Computed values

Task: estimate the r2SCAN result for InCd2SbO6 in R3, No. 146.
Answer: formation energy from the elements -1.60 eV atom⁻¹

Task: estimate the MACE-MPA-0+D3(BJ) (machine-learned potential) result for carbonyl sulfide in R3m, No. 160.
Answer: atomic volume 23.2 Å3/atom

Q: What does r2SCAN give for Ga7As3Bi4 in R3m, No. 160?
A: The formation energy from the elements is -0.14 eV atom⁻¹.

Q: What does PET-MAD-S 1.6 (machine-learned potential) give for Ir3HfY2 in P4/mmm, No. 123?
A: The softest optical mode frequency at q = 0 (negative if unstable) is 49.58 cm^-1.

Task: estimate the r2SCAN result for silver aluminum telluride in Amm2, No. 38.
Answer: atomic volume 31.2 Å3/atom
In experiments on AgAlTe2 (I-42d), the volume is 29.31 Å³/atom (diffraction).

Task: estimate the PBEsol result for TlMgO6I in P312, No. 149.
Answer: elastic tensor component C44 38.99 GPa, Poisson's ratio (Hill) 0.318, longitudinal acoustic velocity (polycrystalline average) 5.262 km s⁻¹, transverse elastic wave velocity in the polycrystal 2.717 km s⁻¹ and θ_D from elastic constants 393.5 K

Q: What does PBEsol+DMFT give for Pb2TiTaO6 in P4/mmm?
A: The maximum PM-phase persistent d-shell moment is 0.305 μB, the largest instantaneous d-electron local moment is 1.286 μB and the quasiparticle mass renormalization is 1.459.

Q: What does MS1 give for Sc6O in P-31m, No. 162 (biaxially strained by -3.6% in the (0001) plane)?
A: The atomic volume is 20.3 Å3/atom.